Calculated properties

compound & space group & case & method & remark & result & expt. \\
\hline
Ti2TlC & P63/mmc & - & r2SCAN meta-GGA & - & density 8.49 g/cm³; energy above competing phases -43 meV/atom; cohesive energy 5.45 eV/atom; states at Fermi level 0.28 per eV per atom & density = 8.63 g/cm³ (theoretical density from lattice parameters) \\
Ac1 Bi1 Pt4 & F$\bar{4}$3m, No. 216 & - & r2SCAN+rVV10 & - & volume 19.9 Å³ per atom & - \\
TiSnO4 & I-4m2 & - & r2SCAN meta-GGA & - & density 5.06 g/cm³; energy above competing phases 82 meV/atom; cohesive energy 5.73 eV/atom & - \\
I2 Na4 O1 & I4/mmm, No. 139 & - & r2SCAN meta-GGA & - & formation energy -1.46 eV per atom & - \\
Ga3 Y1 & Pm$\bar{3}$m, No. 221 & - & r2SCAN meta-GGA & - & density 6.46 g/cm³; energy above competing phases 50 meV/atom; cohesive energy 3.70 eV/atom; states at Fermi level 0.43 per eV per atom & - \\
Ir1 Li2 Mg1 Si1 & R3m, No. 160 & - & r2SCAN meta-GGA & - & formation energy -0.48 eV per atom & - \\
niobium oxyphosphate & P4mm, No. 99 & - & r2SCAN meta-GGA & - & density 3.98 g/cm³; cohesive energy 6.11 eV/atom & - \\
As1 Cs2 I6 Tl1 & R$\bar{3}$, No. 148 & - & TASK & - & computed excess of the least direct gap over the band gap in TASK 0.00 eV & - \\
cadmium bromide & P6$_3$mc, No. 186 & - & DD-r2SCANH with spin-orbit coupling & - & computed band gap 5.04 eV & CdBr2 (R-3m): band gap = 4.47 eV \\
LiSmS2 & R-3m & carriers: both & PBEsol, with HSE06's band energies & - & momentum relaxation time of holes 10 fs; size of the Seebeck coefficient with 10¹⁸ holes per cm³, by that model 500 μV/K; acoustic phonons' share of the holes' resistance, to the nearest 5% 5 %; holes' density-of-states mass on HSE06's bands 1.73 mₑ; ambipolar mobility 32 cm²/(V s) & - \\
BaSrO2 & I41/amd & - & r2SCAN meta-GGA & - & net magnetic moment 0.00 μB per atom & - \\
Li1 Na1 Nb2 O6 & R3, No. 146 & - & r2SCAN meta-GGA & - & largest coupling of a longitudinal thickness vibration 36.2 %; largest longitudinal piezoelectric strain coefficient 65.9 pC/N; largest longitudinal piezoelectric stress coefficient 5.14 C/m²; largest transverse coefficient e31,f of a clamped film 5.56 C/m²; largest longitudinal piezoelectric voltage coefficient 94.2 mV m/N; largest harvesting figure e31,f²/ε 58.2 GPa & - \\
RhZnSb & F-43m & - & DFT (PBEsol) & - & logarithmic mean energy of the phonons that couple 7.9 meV; London penetration depth without defects 39 nm; coherence length without defects 124 nm; spread of the superconducting gap over the Fermi surface 32 %; product of λ and the phonons' mean square energy 117 meV² & - \\
Li2Zn4O5 & I-4 & - & HSE06 hybrid DFT & - & computed band gap 3.24 eV & - \\
Bi2 K1 Li1 Zn2 & P$\bar{3}$m1, No. 164 & - & r2SCAN meta-GGA & - & density 6.12 g/cm³; energy above competing phases 7 meV/atom; cohesive energy 1.99 eV/atom; states at Fermi level 0.06 per eV per atom & - \\
BiNbO4 & Cc & - & r2SCAN+D3 & - & volume 13.9 Å³ per atom & BiNbO4 (P-1): volume = 13.55 Å³/atom (diffraction) \\
Ca1 I4 Si1 & P2$_1$/m, No. 11 & - & r2SCAN+rVV10 & - & formation energy -0.94 eV per atom & - \\
Ba1 Cs2 F4 & I$\bar{4}$2d, No. 122 & - & r2SCAN meta-GGA & - & density 5.22 g/cm³; energy above competing phases 55 meV/atom; cohesive energy 4.36 eV/atom & - \\
lanthanum calcium oxyborate & Cm, No. 8 & - & r2SCAN meta-GGA & - & density 3.51 g/cm³; energy above competing phases 1 meV/atom; cohesive energy 6.51 eV/atom & - \\
C1 Os3 Th1 & Pm$\bar{3}$m, No. 221 & - & DFT (PBEsol) & - & phonon-limited resistivity at 300 K along the best direction 13.17 μΩ cm; ratio of the highest to the lowest resistivity by direction 1.00; phonon-limited resistivity at 77 K by Ziman's formula 2.50 μΩ cm; rise of the phonon-limited resistivity with temperature at 300 K 0.35 % per K; Drude lifetime of the electrons at 300 K 15.4 fs; plasma energy in PBEsol 4.92 eV & - \\
ThSi2-type BaGe2 & I41/amd & - & linear response in PBEsol & - & electron-phonon coupling λ 0.83 & - \\
Ag1 Li1 Se1 & F$\bar{4}$3m, No. 216 & - & r2SCAN meta-GGA & - & volume 20.1 Å³ per atom & - \\
Ba2HfZrO6 & Fm-3m & - & r2SCAN meta-GGA & without LO-TO splitting & highest zone-center phonon frequency 808 cm⁻¹ & - \\
Ba1 Sn1 & Cmcm, No. 63 & - & DFT (PBEsol) & - & product of λ and the phonons' mean square energy 18 meV²; logarithmic mean energy of the phonons that couple 8.1 meV; thermodynamic critical field at 0 K 0 mT & - \\
protactinium tetrachloride & I4$_1$/amd, No. 141 & - & r2SCAN+rVV10 & - & volume 26.3 Å³ per atom & volume = 26.25 Å³/atom (diffraction) \\
Ag1 Cl6 Cs2 La1 & Fm$\bar{3}$m, No. 225 & - & r2SCAN+rVV10 & - & volume 32.2 Å³ per atom & - \\
β′-MoO3 & P21/c & - & r2SCAN+rVV10 & - & net magnetic moment 0.00 μB per atom & - \\
Na1 Nb1 O2 & P6$_3$/mmc, No. 194 & - & r2SCAN, averaged at 300 K & - & mean hole mass 0.73 mₑ & - \\
Os1 Sb2 Zr6 & P$\bar{6}$2m, No. 189 & - & DFT (PBEsol) & - & computed band gap 0.00 eV & - \\
As1 H2 K1 & Imm2, No. 44 & - & HSE06 hybrid DFT & - & computed least direct gap 2.49 eV & - \\
As2 Ba2 O1 Zn2 & C2/m, No. 12 & - & r2SCAN meta-GGA & - & net magnetic moment 0.00 μB per atom & - \\
Si2 Sr1 Zn1 & Cmcm, No. 63 & - & isotropic Eliashberg theory in PBEsol & - & superconducting temperature by isotropic Eliashberg theory 0.9 K & - \\